According to PBEsol, AuSbAs (space group P213) (at 1 GPa) has a theoretical band-gap energy of 0.00 eV.
According to PBEsol, In5Ga2NSb6 (space group R3m, no. 160) has a cell volume per atom of 30.0 Å3/atom.
According to r2SCAN+D3(BJ), C4H5N3O2 (space group P1, no. 1) (+1.5% uniaxial strain along [100]) has a cell volume per atom of 9.3 Å3/atom. In experiments on unstrained C4H5N3O2 (P1), the volume is 9.69 Å³/atom (105 K, diffraction).
At the PET-OMat-S (machine-learned potential) level, the tantalum tungsten germanide Ta2WGe2 (space group P4/mbm, no. 127) shows a lowest zone-center optical phonon frequency (negative if imaginary) of 46.66 cm⁻¹.
At the r2SCAN+rVV10 level, Hf2TiSe3Te3 (space group Cm) shows a ΔHf of -1.20 eV per atom.
At the PBEsol level, Bi6O8Se (space group R-3) shows a strong-absorption onset (α = 10 μm⁻¹) of 2.437 eV, an optical reflectance for 589 nm light of 30.98 %, a real refractive index (589 nm) of 3.510, an optical constant k at λ = 589 nm of 0.062, a real refractive index (193 nm) of 1.756 and an optical constant k at λ = 193 nm of 1.927.
According to MACE-MPA-0 (machine-learned potential), 4H hexagonal Ag (+1% uniaxial strain along [11-20]) has a cell volume per atom of 18.1 Å3/atom. Experimentally, unstrained Ag (P63/mmc) has a volume of 18.04 Å³/atom (diffraction).
At the r2SCAN level, a 2D sheet of WMoS3Te (+1.6% biaxial strain in its plane) shows a hole effective mass mh* harmonically averaged over directions of 2.002 m0, an E_strained − E_unstrained of 7.250 meV per atom and an avg. in-plane σ2D (tension > 0) of 2.394 N/m.
At the PBEsol0 level, the lead niobium oxide Pb3Nb2O8 (space group R-3m, no. 166) (on the lattice of Ba3Nb2O8) shows a theoretical band-gap energy of 5.00 eV. Experiment gives unstrained Pb3Nb2O8 (phase not stated) a band gap of 2.72 eV.
At the HSE06 level, the Ba-Zn-Mg compound Ba2ZnMg (space group Imm2, no. 44) shows a cell volume per atom of 37.4 Å3/atom.
At the HSE06+D3(BJ) level, C8H6N2O2Se4 (space group P-1, no. 2) (on the lattice of C8H6N2O2S4) shows a theoretical smallest valence-to-conduction band gap at the same k-point of 1.174 eV and a hole effective mass mh* harmonically averaged over directions of 0.423 m0.
At the PBEsol+DMFT level, the vanadium cadmium oxide V4CdO10 (space group Amm2, no. 38) (+1.5% uniaxial strain along [001]) shows a max. long-lived d moment (PM state) of 1.021 μB and a largest instantaneous d-electron local moment of 1.623 μB.
At the PBEsol level, Al2Ti2O7 (space group C2/c) (+0.75% uniaxial strain along [001]) shows a conduction-band effective mass of 2.43 m0.
At the HSE06 level, the indium manganese vanadium fluoride InMnVF6 (space group P312, no. 149) (-3.6% uniaxial strain along [11-20]) shows a theoretical band-gap energy of 3.10 eV.
At the PBEsol level, Cs2TaOBr5 (space group I4mm, no. 107) shows an ε∞ (isotropic average) of 3.450 and a direction-averaged n(0) of 1.857.
At the PET-OMat-S (machine-learned potential) level, Hf4Fe3Co (space group Pmmm) shows a lowest zone-center optical phonon frequency (negative if imaginary) of 68.41 cm⁻¹.
At the EAM (force field) level, Ti2MoNi (space group P4/mmm) shows a Voigt–Reuss–Hill shear modulus of 59.97 GPa, a Hill-averaged Young's modulus of 157.4 GPa, a C11 of 199.7 GPa, a C12 of 112.6 GPa, a C13 of 117.7 GPa and a C33 of 165.0 GPa.
According to r2SCAN, the Au-Ag-Sn compound AuAg2Sn4 (space group C2/m, no. 12) (+3% biaxial strain in the (001) plane, other dimensions held) has a DOS near EF (about ±0.2 eV) of 0.407 states/eV per atom, an E_strained − E_unstrained of 18.13 meV per atom and an average of the two in-plane principal stresses (tension taken as positive) of 3.803 GPa.
At the r2SCAN level, the Mo-Co-Pt compound MoCo4Pt (space group F-43m, no. 216) (remark: doubtful) shows a ΔHf of -0.02 eV per atom.
According to AM05, In4Ga3P5Bi2 (space group R3m, no. 160) (remark: doubtful: it includes the strain energy of another functional's geometry) has a ΔHf of -0.02 eV per atom.
At the MACE-MPA-0 (machine-learned potential) level, RuCu8 (space group I4/mmm) shows a Voigt–Reuss–Hill shear modulus of 52.38 GPa, a Hill-averaged Young's modulus of 140.2 GPa, a C11 of 233.8 GPa, a C12 of 77.51 GPa, a C13 of 129.0 GPa and a C33 of 166.7 GPa.
At the HSE06 level, SnS2 (space group Fd-3m) shows a theoretical smallest valence-to-conduction band gap at the same k-point of 2.219 eV. In the lab, SnS2 (CdI2 type (C6), P-3m1) shows a smallest direct gap of 2.88 eV (direct transition, optical absorption).
At the PET-OMAD-S (machine-learned potential) level, Y2Ag (space group P-62m) (at 1 GPa) shows a cell volume per atom of 25.9 Å3/atom.
According to EAM (force field), the Ta-Co-Ni compound TaCoNi2 (space group Amm2, no. 38) (-1.5% biaxial strain in the (001) plane) has an E_strained − E_unstrained of 5.839 meV per atom and an average of the two in-plane principal stresses (tension taken as positive) of -5.260 GPa.
According to PBEsol, the sodium gold zirconium telluride NaAu3ZrTe4 (space group P-42m, no. 111) (-2.4% biaxial strain in the (100) plane) has a cell volume per atom of 29.0 Å3/atom.
At the r2SCAN level, the Ti-Co-Zn-Al compound Ti2Co4ZnAl (space group P4/mmm, no. 123) shows a DOS near EF (about ±0.2 eV) of 0.505 states/eV per atom.
According to HSE06, the silver scandium aluminum selenide AgSc4AlSe8 (space group P-42m, no. 111) (-1.2% uniaxial strain along [100]) has a theoretical band-gap energy of 2.58 eV.
At the HSE06 level, Mn4FePtNi4 (space group P4mm) (+0.8% biaxial strain in the (001) plane) shows a DOS near EF (about ±0.2 eV) of 0.182 states/eV per atom, a spin polarization near the Fermi level of 28.56 %, a highest spin magnetic moment among all atomic sites of 4.080 μB, an E_strained − E_unstrained of 0.795 meV per atom and an average of the two in-plane principal stresses (tension taken as positive) of 1.217 GPa.
According to PBEsol, the chromium vanadium molybdenum nitride CrV2MoN4 (space group P-3m1, no. 164) (+1% biaxial strain in the (0001) plane) has a DOS near EF (about ±0.2 eV) of 0.387 states/eV per atom, an E_strained − E_unstrained of 3.877 meV per atom and an average of the two in-plane principal stresses (tension taken as positive) of 7.356 GPa.
At the HSE06 level, the lead strontium scandium oxide PbSrSc4O8 (space group P-31m, no. 162) shows a ΔHf of -3.00 eV per atom.
At the PBEsol level, the manganese gallium germanide Mn4GaGe3 (space group R3, no. 146) (+3.6% biaxial strain in the (10-10) plane) shows a cell volume per atom of 13.4 Å3/atom.
At the HSE06 level, Hg4SSe3 (space group C2/m) shows a theoretical band-gap energy of 0.00 eV.